Calculated properties

Within HSE06, Pb2Li2Se3 (C2/m) is found to have a theoretical minimum vertical band gap of 1.726 eV.
InSrClBr2 (P21/m) was studied in MACE-MPA-0 (machine-learned potential), where its average volume per atom equals 37.0 Å^3/atom.
Ba2TeO (P4/mmm) was studied in PBEsol, where its theoretical E_gap equals 1.01 eV. As measured, Ba2TeO (P4/nmm) has a band gap of 2.93 eV (single crystal, optical absorption edge).
BeSiAs2 (I-42d) (keeping the BeSiP2 lattice) was studied in evGW0@r2SCAN, where its theoretical E_gap equals 1.35 eV.
Within r²SCAN, PdCoV6 (Pm-3) is found to have a λe-ph of 1.114 and an electronic mean free path ℓ at 300 K of 1.718 nm.
SnNbS2Se2 (P-3m1) was studied in optB88-vdW, where its theoretical E_gap equals 0.00 eV.
strontium tin oxide (Cmcm) was studied in HISS (remark: without LO-TO splitting), where its highest optical phonon frequency at Γ equals 727 cm⁻¹.
HgCd3S3Te (Cm) was studied in HSE06, where its average bond length from S to its 4 closest atoms equals 2.582 angstrom.
WSSe (P-6m2) (+1.2% shear strain between [1-100] and [0001]) was studied in rVV10 (remark: without LO-TO splitting), where its highest optical phonon frequency at Γ equals 403 cm⁻¹. Experimentally, WSSe (P3m1) has a highest zone-centre phonon of 422 cm⁻¹ (film, 1 layer, 10 K, Raman).
Within PBEsol, cubic perovskite CsCaBr3 (Pm-3m) is found to have a frequency of the lowest Γ-point optical mode (negative values denote imaginary frequencies) of 29.27 cm⁻¹.
Within r2SCAN+rVV10, ZrGeS2Se2 (P-3m1) is found to have an E_form of -1.02 eV atom⁻¹.
IrPS (P213) (uniaxial [001] strain of +3.6%) was studied in HSE06, where its average volume per atom equals 15.3 Å^3/atom.
TlAsF6 (R-3) (-3% biaxial strain in the (11-20) plane) was studied in PBEsol, where its elastic strain energy equals 3.391 meV per atom and its average in-plane stress (tensile positive) equals -1.285 GPa.
Ba4P2FBr (P2/m) was studied in PBEsol, where its E_form equals -1.79 eV atom⁻¹.
Within r2SCAN+D3(BJ)-ATM, CdY2La (P4/mmm) is found to have a theoretical E_gap of 0.00 eV.
Within LDA, CdMg2O3 (P-3m1) is found to have an average volume per atom of 10.2 Å^3/atom.
Within AM05, Sn3SiGe4 (Cm) (uniaxial [001] strain of +3%) is found to have a density of states within about 0.2 eV of the Fermi energy of 0.113 states/eV per atom.
Cd3Zn2Se3STe (Cm) (+2% uniaxial strain along [010], other dimensions held) was studied in Stillinger-Weber (force field), where its frequency of the lowest Γ-point optical mode (negative values denote imaginary frequencies) equals 60.06 cm⁻¹.
Ca2GeP2 (Cmc21) was studied in HSE06, where its theoretical E_gap equals 0.65 eV.
SnPb2SrTe4 (P2/m) was studied in PBEsol, where its theoretical E_gap equals 0.55 eV.
Within PBEsol, AlInS2 (Pnma) (keeping the InAlSe2 lattice) is found to have an average nearest-neighbor distance of 2.399 angstrom and an average S-site bond length (first coordination sphere) of 2.302 angstrom.
Ir2MoTi3 (Cmmm) was studied in OFR2, where its average volume per atom equals 14.8 Å^3/atom.
Within HISS+SOC, ScLuLa6O2 (Fm-3m) (+1% biaxial strain parallel to (001)) is found to have a theoretical E_gap of 0.00 eV.
WTiCN (R3m) (at 7.5 GPa) was studied in rSCAN, where its theoretical E_gap equals 0.00 eV.